DFT results

orthorhombic rhenium boride (Re$_2$B) (Fddd, #70) / r2SCAN meta-GGA / density ρ 18.45 g/cc / E$_{coh}$ 7.30 eV atom⁻¹ / electronic density of states at the Fermi level N(E$_F$) 0.39 per eV per atom
Ca2FeTaO6 (P21/c) / r2SCAN+U / density ρ 5.86 g/cc / E$_{hull}$ (compound itself excluded from the hull) -22 meV atom⁻¹
cubic iron germanide (FeGe$_2$) (Fm$\bar{3}$m, #225) / r2SCAN meta-GGA / max. atomic moment 2.26 μB / saturation magnetization 0.00 T / absolute value of the spin polarization at E$_F$ 0.0 % / lowest energy among non-FM spin configurations, referenced to FM -62 meV per magnetic atom [observed: FeGe2 (I4/mcm): ordered moment 1.2 μB (for Fe)]
CsKGe2Cl6 (Fm-3m) / r2SCAN+rVV10 / volume 28.2 A^3/atom
SiC (Pbam) / r2SCAN meta-GGA / ΔH$_f$ -0.24 eV atom⁻¹ [observed: SiC (phase not stated): formation enthalpy -65.3 kJ/mol, or -0.338 eV/atom (298 K)]
orthorhombic palladium silver zinc telluride (Pd$_3$AgZn$_2$Te$_2$) (Pmma, #51) / r2SCAN+rVV10 / modulus of elasticity in shear 26 GPa / modulus of elasticity 73 GPa
antifluorite Rb2O (Fm-3m) / r2SCAN+rVV10 / volume 25.0 A^3/atom [observed: volume 25.52 Å³/atom (diffraction)]
trigonal La$_2$PI$_2$ (P$\bar{3}$m1, #164) / r2SCAN+rVV10 / exfoliation energy 13.3 meV Å⁻²
tetragonal rubidium calcium silver telluride (RbCaAgTe$_2$) (I$\bar{4}$m2, #119) / HSEsol / net magnetization 0.00 μB per atom
cubic osmium hafnium germanide (Os$_2$HfGe) (Fm$\bar{3}$m, #225) / r2SCAN meta-GGA / volume 15.4 A^3/atom
orthorhombic cesium nickel sulfide (Cs$_2$Ni$_3$S$_4$) (Fmmm, #69) / r2SCAN meta-GGA / volume 24.5 A^3/atom
Ta3Os4IrB2 (P4/mbm) / DFT (PBE) / volume 13.8 A^3/atom